Task: estimate the MS2 result for IrNi2Au (Pmmm) (at 3 GPa) (remark: doubtful).
Answer: magnetization M 0.42 Bohr magnetons per atom

Task: estimate the rSCAN result for a sheet of GeCrTe3 (+3.2% biaxial strain in its plane).
Answer: magnetization M 0.60 Bohr magnetons per atom

Task: estimate the LDA result for Hf4SSe7 (P3m1) (-1% biaxial strain in the (0001) plane).
Answer: average volume per atom 22.5 A^3/atom

Q: What does RPBE give for CoRh (Cmcm) (remark: not the ground state)?
A: The average volume per atom is 13.2 A^3/atom.

Experiment gives unstrained SrMnBi2 (I4/mmm) an ordered moment of 3.75 μB (single crystal, for Mn, 10 K, single-crystal neutron diffraction).
Task: estimate the B3LYP result for SrMnBi2 (I-4m2) (+0.75% uniaxial strain along [110]).
Answer: largest local magnetic moment (spin contribution) 4.152 Bohr magnetons

Q: What does HSE06 give for RbLiSO (P3m1) (on the lattice of KLiSO)?
A: The calculated smallest valence-to-conduction band gap at the same k-point is 1.905 eV.

Q: What does LDA give for bismuth cobaltite (R3c) ((0001)-plane biaxial strain: +2%) (remark: doubtful: the average over energy may be far from the value at the Fermi level itself, and can even change the other way)?
A: The near-Fermi-level density of states (DOS, window half-width ≈ 0.2 eV) is 0.363 states/eV per atom.

Q: What does GGA-PBE give for ScIn3O6 (R3) (+1.6% biaxial strain in the (0001) plane)?
A: The strain energy is 5.955 meV/atom and the average in-plane stress (σxx + σyy)/2 (tensile > 0) is 4.717 GPa.

Task: estimate the GGA-PBE result for Ti3V3Al2C4 (P3m1).
Answer: E_form -0.68 eV per atom

Task: estimate the PET-MAD-S 1.6 (machine-learned potential) result for TiWO4 (I-4m2) (-1.5% biaxial strain in the (001) plane).
Answer: average volume per atom 10.9 A^3/atom

Task: estimate the WC result for TaPO5 (C2/c) (lattice fixed to that of VPO5).
Answer: electron effective mass 0.86 m_0

Q: What does MACE-MPA-0 (machine-learned potential) give for WMo2AlN4 (Cm) ((001)-plane biaxial strain: +1.5%)?
A: The average volume per atom is 12.0 A^3/atom.

Task: estimate the SevenNet-l3i5 (machine-learned potential) result for HfCoNi2Si4 (Pm) (uniaxial strain ε = -0.8% along [100]).
Answer: strain energy 0.515 meV/atom and uniaxial normal stress (compression negative) -1.500 GPa

Task: estimate the GGA-PBE result for InGaAl2P4 (Cm).
Answer: E_form -0.46 eV per atom

Task: estimate the PET-OMAD-S (machine-learned potential) result for tetragonal hafnia (under +4.5% shear between [100] and [001]).
Answer: lowest optical phonon frequency at Γ (imaginary shown as negative) 91.95 cm-1

Q: What does r²SCAN give for TiNbSi2 (R-3m)?
A: The near-Fermi-level density of states (DOS, window half-width ≈ 0.2 eV) is 0.565 states/eV per atom and the mean carrier speed at the Fermi energy is 3.842 10⁵ m/s.